Calculated properties

Formula; Space group; System; measured; Method; Remark; Result
Hf5C4N(010) slab; Immm, no. 71; t_film = 9.2 Å; -; PBEsol; -; E_vac − EF 3.57 eV
InGa4Sb5; I-4; (100) surface, 19.6 Å film; -; LDA; doubtful: it includes the strain energy of another functional's geometry; surface energy γ 0.78 J/m²
yttrium chromate(V); I41/amd, no. 141; (110) facet, t_film = 7.5 Å; -; BLYP; -; computed energy gap 0.00 eV
FrAuSe(100) slab; Cmcm, no. 63; t_film = 14.6 Å; -; HSE06; -; computed lowest direct band-gap energy E_dir 2.324 eV
YbAgO2; R-3m, no. 166; neutral H in an interstitial position, supercell size: 28 atoms; -; r²SCAN+D3(BJ); -; density of electronic states g(E) within roughly 0.4 eV on either side of the Fermi level 2.331 states/eV per atom
Pt3Pd4Au; C2/m; neutral Pd-on-Au antisite, 32-atom cell; -; OFR2; -; density of electronic states g(E) within roughly 0.4 eV on either side of the Fermi level 1.555 states/eV per atom
Sc5Ir4Ga; P4/mmm; (110) surface, 6.8 Å film; -; SG4; -; E_vac − EF 4.06 eV
Ru6Pt(11-20) slab; R-3m, no. 166; t_film = 4.0 Å; -; r²SCAN; -; surface energy γ 2.81 J/m²
Mg3PtAu2(110) slab; P4/mmm, no. 123; t_film = 11.2 Å; -; PBEsol; -; E_vac − EF 4.15 eV
RbSbO2; C2/c; -; -; MACE-MPA-0 (machine-learned potential); -; ΔEf -1.65 eV atom⁻¹
SrO4Cl2; -; neutral Sr vacancy in a sheet, 28-atom cell; -; PBEsol; -; "total spin magnetic moment of the cell 2 Bohr magnetons; maximum atom-resolved spin moment 0.069 Bohr magnetons"
NiAgRuCu2Al5; Cm, no. 8; -; -; PBEsol; -; ΔEf -0.30 eV atom⁻¹
BaScCuSe3; P21/m, no. 11; -; -; PET-OMat-S+D3(BJ) (machine-learned potential); -; K0 52 GPa
In3PAs2; P21, no. 4; neutral As-site vacancy (site 1 of 2), 24-atom host supercell, chemical potentials taken from the elemental phases; -; PET-OMat-S+D3(BJ) (machine-learned potential); -; formation enthalpy 2.19 eV
TaPtSe2Te2; P-3m1, no. 164; As-for-Se substitution, on 1 of 8 sublattice sites; -; r²SCAN; -; density of electronic states g(E) within roughly 0.4 eV on either side of the Fermi level 0.362 states/eV per atom
dimanganese boride(100) slab; I4/mcm, no. 140; t_film = 7.5 Å; -; PET-OMat-S (machine-learned potential); -; surface energy γ 3.60 J/m²
MgAgCl3(001) slab; P21/m, no. 11; t_film = 17.7 Å; -; PBEsol; -; electron affinity 4.02 eV
orthorhombic LaInO3; Pnma; Ca substituting for La, 1 in 8; -; AM05; doubtful: it includes the strain energy of another functional's geometry; substitutional energy 3.67 eV
Y5Ir4Ni(110) slab; P4/mmm, no. 123; t_film = 4.7 Å; -; r²SCAN+rVV10; -; surface energy γ 1.44 J/m²
BaPt2GeBi(100) slab; P21/m, no. 11; t_film = 14.3 Å; -; HSE06; -; E_vac − EF 3.59 eV
ordered Hf0.5Zr0.5NbSi(100) slab; I4mm, no. 107; t_film = 7.6 Å; -; PBEsol; -; density of electronic states g(E) within roughly 0.2 eV on either side of the Fermi level 1.146 states/eV per atom
TiMo3; Fm-3m, no. 225; -; -; r²SCAN+SOC; -; density of electronic states g(E) within roughly 0.4 eV on either side of the Fermi level 0.792 states/eV per atom
WPO5; C2/c, no. 15; N-for-O substitution (site 1 of 3), on 1 of 20 sublattice sites; -; HSE06; doubtful: it includes the strain energy of another functional's geometry; substitutional energy 2.19 eV
Hf2PdCu; P4/mmm, no. 123; -; -; PBEsol; without LO-TO splitting; top zone-centre optical mode 159 1/cm
LaSi2TaO8; I-4; N substituting for O (site 2 of 2), 1 in 32; -; HSE06; doubtful: the cells may differ in a second way, such as a distortion that only some of them made, so their differences needn't come from the stated change; "c lattice constant 11.82 Å; ΔV_atom/V_atom 4.848 %"
RbCuC2; P42/mmc; neutral Cu vacancy, 32-atom cell, from the pure elements; -; r²SCAN+D3(BJ)-ATM; -; formation enthalpy 3.49 eV
Ag2MnI4; P-42m, no. 111; Ga-for-Mn substitution, on 1 of 4 sublattice sites; -; rVV10; -; "computed maximum gap around the Fermi energy 1.428 eV; computed energy separation between the highest filled and lowest empty states 0.000 eV"
yttrium indium oxide; P63cm, no. 185; La-for-Y substitution (site 2 of 2), on 1 of 6 sublattice sites; undoped YInO3 (P63cm): band gap = 3.8 eV (powder, diffuse reflectance edge); HSE06; -; "computed maximum gap around the Fermi energy 3.609 eV; computed energy separation between the highest filled and lowest empty states 3.609 eV"
sodium iodate; Pnma, no. 62; neutral Na-site vacancy, supercell size: 40 atoms; -; r²SCAN0; -; "computed energy separation between the highest filled and lowest empty states 3.505 eV; total spin magnetic moment of the cell 1 Bohr magnetons; maximum atom-resolved spin moment 0.491 Bohr magnetons"
La4GeP2Se; P-1; -; -; PET-MAD-S 1.6 (machine-learned potential); -; average volume per atom 28.7 Å^3/atom
lead diselenide; Pa-3, no. 205; Te-for-Se substitution, on 1 of 16 sublattice sites; -; SCAN+rVV10; doubtful: it includes the strain energy of another functional's geometry; substitutional energy 0.24 eV
Sr2PtIn6; P-3m1, no. 164; -; -; PET-OMat-S (machine-learned potential); -; "C44 12.68 GPa; polycrystalline Poisson's ratio ν (Hill average) 0.361; polycrystalline P-wave velocity 2.934 km s⁻¹; shear sound speed (polycrystalline) 1.368 km s⁻¹; Debye temperature from elastic constants 152.9 K"